DFT results

According to DFT (r2SCAN), Ba2Sr3In2 (space group C2/m) has an on-site magnetic moment m_In of -0.11 μ_B.

At the DFT (r2SCAN) level, rhombohedral Mn3TiS6 (space group R3) shows an on-site magnetic moment m_Ti of 0.41 μ_B.

At the DFT (r2SCAN) level, cubic Fe3Ga (space group Pm-3n) shows an on-site magnetic moment m_Fe of 2.70 μ_B and an on-site magnetic moment m_Ga of -0.16 μ_B. Experiment gives Fe3Ga (Fm-3m) an ordered moment of 2.5 μB (for Fe).

According to r2SCAN+rVV10, Rb2CrNpSe4 (space group P2/m) has an on-site magnetic moment m_Cr of 3.22 μ_B and an on-site magnetic moment m_Np of 3.60 μ_B.

At the DFT (r2SCAN) level, tetragonal WFeRhPt (space group I-4m2) shows an on-site magnetic moment m_W of -0.37 μ_B, an on-site magnetic moment m_Fe of 2.95 μ_B, an on-site magnetic moment m_Rh of 0.15 μ_B and an on-site magnetic moment m_Pt of 0.06 μ_B.

At the DFT (r2SCAN) level, monoclinic EuCu(SeO3)2 (space group C2/c) shows an on-site magnetic moment m_Eu of 6.43 μ_B and an on-site magnetic moment m_Cu of -0.42 μ_B.

At the DFT (r2SCAN) level, MgCd2NpO6 (space group P21/c) shows an on-site magnetic moment m_Np of 1.01 μ_B.

At the DFT (r2SCAN) level, V12FeSi3 (space group Pmmm) shows an on-site magnetic moment m_Fe of -1.49 μ_B.